Simulation summary

## Hf2SnSiO8 in I-42m
r2SCAN results
formation energy: -3.0 eV per atom

## Sc3Hf2TiC4 in P-3m1
r2SCAN results
formation energy: -0.8 eV per atom

## aluminium orthophosphate-31
r2SCAN results
formation energy: -2.8 eV per atom
experiment: AlPO4 (hexagonal, P3121): formation enthalpy -1734 kJ/mol (298.15 K)

## SrLa3Sc2Ir2O12 in P1
r2SCAN results
formation energy: -3.0 eV per atom

## GeSi4Cl2 in P-3m1
r²SCAN+D4 results
formation energy: -0.5 eV per atom

## MnIr4Ga3 in Im-3m
r2SCAN results
formation energy: -0.5 eV per atom

## Ca2HgO2(O2) in C2/m
r2SCAN results
formation energy: -2.0 eV per atom

## GeV2O4(OH)2 in Pnma
r2SCAN results
formation energy: -2.0 eV per atom

## Ac3SiS2 in Pmma
r2SCAN results
formation energy: -1.8 eV per atom

## SrCaEr6Ir14Si14 in P4mm
r2SCAN results
formation energy: -1.1 eV per atom

## Sr4InO5 in I4
r2SCAN results
formation energy: -2.6 eV per atom

## Ag5AlS4 in I-4
r2SCAN results
formation energy: -0.4 eV per atom

## SrNiO2 in Pnma
r2SCAN results
formation energy: -2.1 eV per atom

## bismuth sulphide in P6_3mc
r²SCAN+rVV10 results
formation energy: -0.4 eV per atom
experiment: Bi2S3 (orthorhombic, Pnma): formation enthalpy -143.1 kJ/mol (298 K)

## BaPt12 in I4/mmm
r2SCAN results
formation energy: -0.1 eV per atom

## YCoSi in Pnma
r2SCAN results
formation energy: -0.7 eV per atom

## CuAl5S8 in P-3m1, non-spin-polarized
r²SCAN+rVV10 results
formation energy: -1.2 eV per atom

## Mg3Mo3O8 in P2_1
r²SCAN+U results
formation energy: -2.4 eV per atom

## Ti2Ta14WSi4B18 in Cmmm
r2SCAN results
formation energy: -0.8 eV per atom

## Mg5Ti2Nb2C3O6 in P-3m1
r²SCANh results
formation energy: -2.2 eV per atom

## Mn6Sn2B in P-62m
r2SCAN results
formation energy: 0.0 eV per atom

## SrHPO4 in P212121
HSE06 results
formation energy: -2.5 eV per atom
experiment: SrHPO4 (phase not stated): formation enthalpy -2.6972 eV/atom (298 K)

## Ca2MgTe3 in C2/m
r²SCAN+rVV10 results
formation energy: -1.6 eV per atom

## BaCu2SiTe2Se2 in P3_121
r²SCAN+rVV10 results
formation energy: -0.7 eV per atom

## PdAlGe2Ir2Te3 in P2_1/c
r²SCAN+rVV10 results
formation energy: -0.4 eV per atom

## TaW2Au in P4/nmm
r2SCAN results
formation energy: 0.0 eV per atom

## TiSn2O4 in P42/mbc
PBEsol results
formation energy: -2.1 eV per atom

## Ni2CuAl in Pmma
r2SCAN results
formation energy: -0.4 eV per atom
experiment: Ni2CuAl (alloy, Pm-3m): formation enthalpy -155.6 kJ/mol (high-temperature direct reaction calorimetry)

## SrSc2Te4 in Pnma
r²SCAN+rVV10 results
formation energy: -1.6 eV per atom

## Na5Ca7Co4N12 in Pm
r2SCAN results
formation energy: -0.5 eV per atom

## Cs2AsSe2 in C2/m
HSE06+D3 results
formation energy: -1.0 eV per atom

## Ti35N36 in P3m1
r2SCAN results
formation energy: -1.9 eV per atom